Na3BO3 (P21/c): calculated and measured properties

### Volume
| source | value | notes |
|---|---|---|
| r²SCAN | 11.92 Å³/atom | calculated |
| GGA-PBEsol | 11.98 Å³/atom | calculated |
| r2SCAN+rVV10 | 11.15 Å³/atom | calculated |
| expt. | 12.18 Å³/atom | diffraction |